First-principles data

Compound & Space group & System & Theory & Result & experimental value \\
\hline
LaBiO2Te & P21/m & - & r2SCAN+SOC & theoretical smallest direct gap 1.778 eV & - \\
HP1-SiS2 & - & +1.2% shear deformation between [010] and [100] & rev-vdW-DF2 & electron effective mass 0.56 electron masses & - \\
bcc Sb & - & pressure: 1 GPa & HSE06 & volume 25.7 Å³ per atom & Sb (R-3m) at ambient pressure: volume = 29.96 Å³/atom (4 K, diffraction) \\
Ti3MoRu3Co & P4mm & - & MACE-MPA-0 (machine-learned potential) & shear modulus (Hill average) 81.89 GPa; Young's modulus (Hill average) 219.7 GPa; elastic constant C11 357.5 GPa; elastic constant C12 141.9 GPa; elastic constant C13 186.7 GPa; elastic constant C33 335.2 GPa & - \\